(001)-oriented Ti3BeGe4Sb2 surface (#129), slab: large / r2SCAN / meta-GGA (r2SCAN) adsorption energy for *F -0.40 eV
AgZn6Al17O32 (#111) / r2SCAN / rigidity modulus 103 GPa / Young's modulus of elasticity 265 GPa
(001)-oriented NaLa(O2)2 surface (#141) / r2SCAN / surface formation energy 0.31 J/m2
W3B (#63) / r2SCAN / calculated band gap 0.00 eV
(21-30)-oriented NiAg4Sn4 surface (#187), no spin / r2SCAN / surface formation energy 0.76 J/m2
KNa3Li2Sb2 (#166) / r2SCAN+rVV10 / average volume per atom 24.0 Å³ per atom
KEuCo4P4 (#65) / r2SCAN / bulk elastic modulus 70 GPa
K12SiTe3F10 (R-3m) / HSE06 / calculated smallest direct band-gap energy Eg,dir 3.40 eV / calculated SOC-corrected band gap 3.18 eV / volumetric mass density 2.91 g cm⁻³ / decomposition energy (negative if stable) 10 meV per atom
Y3ScTi4O14 (#15) / r2SCAN / volumetric mass density 4.80 g cm⁻³ / atomization energy per atom 7.01 eV/atom
(001)-oriented Co4AsP3 surface (#11) / r2SCAN (remark: on (001), next to Co and P) / EFS(H2 dissociation, adjacent fragments, r²SCAN) -0.39 eV
Ta2NbC3 (I4/mmm) / r2SCAN / bulk elastic modulus 330 GPa
(102)-oriented BaVO3Cl surface (#62) / r2SCAN / surface formation energy 0.44 J/m2
Pt4SiAs5Se2 (P21), (001) surface / the study of adsorption in HSE06 (starting from r2SCAN's structures) / E_ads(H) from HSE06 -0.61 eV / E_ads(S) from HSE06 0.39 eV / HSE06 adsorption energy difference ΔE_H* − ΔE_S* -1.00 eV
LiInO2 (#166) / HSE06 / calculated smallest direct band-gap energy Eg,dir 4.15 eV / calculated SOC-corrected band gap 4.04 eV / volumetric mass density 5.87 g cm⁻³ / decomposition energy (negative if stable) 21 meV per atom; vs experiment: LiInO2 (I41/amd): optical gap 4.0 eV (from a Tauc plot, at an unstated temperature, by diffuse reflectance, on a powder)
FePSe (#14) / r2SCAN / average volume per atom 14.4 Å³ per atom
Zr3Al6Ge (#65) / r2SCAN / average volume per atom 18.1 Å³ per atom
(010)-oriented Nb3Rh2B4 surface (#71) / r2SCAN / electron work function 4.52 eV
SrBi4Te4 (#164) / r2SCAN+rVV10 / calculated band gap 0.00 eV
Y3TaN4 (#12) / r2SCAN / net spin moment 0.00 Bohr magnetons per atom
Cs2PdGeO4 (#84), start: r²SCAN / GW (G0W0 from r2SCAN) / calculated band gap 2.28 eV
CoRhSi (#62) / r2SCAN / volumetric mass density 8.74 g cm⁻³ / decomposition energy (negative if stable) 30 meV per atom / atomization energy per atom 5.50 eV/atom / DOS(EF) 0.69 per eV per atom
CaIrSi (P213) / r2SCAN / net spin moment 0.00 Bohr magnetons per atom
(10-1)-oriented ZnBe4Se5 surface (#4) / r2SCAN+rVV10 / surface formation energy 0.68 J/m2
double perovskite LiBa2OsO6 / r2SCAN+U / rigidity modulus 43 GPa / Young's modulus of elasticity 111 GPa